{"compound": "Sr3AsBr3", "space_group": "Pm-3m, no. 221", "system": "neutral interstitial Br, 28 atoms per supercell, pure elements as reference", "method": "rVV10", "remark": "doubtful: it includes the strain energy of another functional's geometry", "formation energy [eV]": -1.42}
{"compound": "Na3Ag2Cl5 (100)", "space_group": "C2/m, no. 12", "system": "17.2 Å thick", "method": "PBE", "ionization energy [eV]": 6.63}
{"compound": "Pb2BiSb3O6S6", "space_group": "P1", "method": "r²SCAN", "hole mass (harmonic mean over directions) [m_e]": 1.470}
{"compound": "ZrGeTe", "space_group": "P4/nmm", "system": "(100) surface, 15.5 Å film", "lab value": "bulk ZrGeTe (tetragonal ZrSiS-type (PbFCl-type), P4/nmm): band gap 0 eV (metallic, no gap)", "method": "WC", "calculated band gap [eV]": 0.00}
{"compound": "BaCdSbF", "space_group": "P4/nmm", "system": "(100) surface, 4.6 Å film", "method": "r2SCAN+D3(BJ)", "calculated smallest direct gap [eV]": 0.981}
{"compound": "ThB6", "space_group": "Pm-3m", "system": "neutral H interstitial, 28-atom cell, B-rich", "method": "AM05", "remark": "doubtful: it includes the strain energy of another functional's geometry", "formation energy [eV]": 1.09}
{"compound": "CsGdCdTe3", "space_group": "Cmcm, no. 63", "system": "Bi substituting for Te (3-fold site), 1 of 18 replaced", "method": "PBEsol", "calculated widest gap near the Fermi level [eV]": 0.291, "calculated gap between filled and empty levels [eV]": 0.000}
{"compound": "FeSbO4", "space_group": "I41md", "method": "PBE", "largest spin moment on one atom [μB]": 2.670, "density of states within about 0.4 eV of the Fermi level [states/eV per atom]": 0.265, "spin polarisation near the Fermi level [%]": -58.34}
{"compound": "LuScTaNbO8", "space_group": "P2, no. 3", "method": "PBEsol", "volume [Å³/atom]": 11.9}
{"compound": "Pa3Sb4", "space_group": "I-43d, no. 220", "system": "neutral Sb vacancy, 28 atoms per supercell", "method": "PBEsol", "density of states within about 0.4 eV of the Fermi level [states/eV per atom]": 2.451}
{"compound": "YScN2 (110)", "space_group": "P4/mmm, no. 123", "system": "7.1 Å thick", "method": "PBEsol", "remark": "doubtful: it includes the strain energy of another functional's geometry", "surface energy [J/m2]": 1.12}
{"compound": "Nb2CN", "space_group": "Imm2, no. 44", "system": "neutral Nb vacancy, 32 atoms per supercell", "method": "r²SCAN", "density of states within about 0.4 eV of the Fermi level [states/eV per atom]": 0.436}
{"compound": "TaNbWP3", "space_group": "P3m1, no. 156", "system": "neutral W vacancy, 24 atoms per supercell, pure elements as reference", "method": "PBE", "formation energy [eV]": 2.60}
{"compound": "WMoS2Se2", "space_group": "Cm", "system": "Te substituting for S (next to 1 Mo and 2 W), 1 in 12", "lab value": "WMoS2Se2 (alloy, P63/mmc): optical gap 1.74 eV (nanostructure, UV-Vis absorbance)", "method": "r2SCAN+D3(BJ)", "calculated widest gap near the Fermi level [eV]": 1.014, "calculated gap between filled and empty levels [eV]": 1.014}
{"compound": "GeSb2S2Te2", "space_group": "R3m, no. 160", "system": "Cu substituting for Ge, 1 of 4 replaced", "method": "PET-OMAD-S (machine-learned potential)", "remark": "doubtful: it includes the strain energy of another functional's geometry", "substitution energy [eV]": 0.72}
{"compound": "ordered LiBr0.75Cl0.25", "space_group": "Pm-3m, no. 221", "method": "PBEsol", "volume [Å³/atom]": 19.0}